Calculated properties

Cr2In (I4/mmm) by r2SCAN+rVV10 (remark: doubtful: it includes the strain energy of another functional's geometry) -> formation energy per atom 0.42 eV per atom
WMoC2 (Pmm2) by PW91 -> DOS near E$_F$ (about ±0.4 eV) 0.190 states/eV per atom
tetragonal IrO$_2$ (P4$_2$/mnm), $\mathrm{Sb_{Ir}}$, 1 in 8 by DFT-PBEsol -> lattice constant a 4.518 Å, unit-cell parameter c 3.172 Å, average distance from the impurity site to the 6 nearest atoms 2.007 Å, per-atom volume change ΔV/V$_0$ 1.716 %
α-MoO$_3$ by r2SCAN+rVV10 -> lattice constant a 13.68 Å, unit cell dimension b 3.687 Å, unit-cell parameter c 3.903 Å, density ρ 4.856 g/cm3, mean nearest-neighbour (NN) spacing 1.760 Å, average interlayer distance d 6.840 Å [measured: a = 3.962, b = 13.86, c = 3.697 Å (alpha, orthorhombic layered, powder, Pbnm setting, diffraction, on the paper's own axes), density = 4.692 g/cm³ (orthorhombic)]
beta-InSe (P63/mmc), Cd substituting for In, under -4.5% of biaxial strain in the (0001) plane, 1 in 16 by DFT (LDA) -> computed max. energy gap near E$_F$ 0.761 eV, computed E$_{LUMO}$ − E$_{HOMO}$ 0.000 eV [measured: undoped InSe (P63/mmc): band gap = 1.34 eV (single crystal, 17 K, optical absorption edge)]
PtNiSi2 (Pmn21), (100) surface, 7.0 Å film by RPBE (remark: doubtful: it includes the strain energy of another functional's geometry) -> surface energy per unit area 1.41 J/m2
orthorhombic Cd$_2$Hg$_3$SeTe$_4$ (Imm2) by Stillinger-Weber (force field) (remark: without LO-TO splitting) -> ω$_{max}$(Γ) 202 cm-1
monoclinic Al$_5$As$_4$GaP$_2$ (Cm), (010)-oriented surface, 18.0 Å film by PBEsol+D3(BJ) -> computed band gap 0.92 eV
monoclinic Hf$_3$Se$_5$Te (Cm), sheet, 2 layers by PBE+D3(BJ) -> mean nearest-neighbour (NN) spacing 2.684 Å, thickness excluding van der Waals radii 9.696 Å, average interlayer distance d 6.247 Å
trigonal GaInSb$_2$ (P3m1), (11$\bar{2}$0)-oriented surface, 8.9 Å film by DFT-HSE06 -> computed band gap 1.48 eV [measured: bulk Ga0.5In0.5Sb (alloy, F-43m): band gap = 0.43 eV]
trigonal BiITe (P3m1), sheet, 3 layers by r2SCAN+SOC (remark: doubtful) -> valence band maximum below the vacuum level 6.02 eV
spinel MgO$_4$Rh$_2$ (Fd$\bar{3}$m), $\mathrm{Cu_{Mg}}$, 1 in 8 by DFT-r2SCAN -> computed max. energy gap near E$_F$ 1.279 eV, computed E$_{LUMO}$ − E$_{HOMO}$ 0.000 eV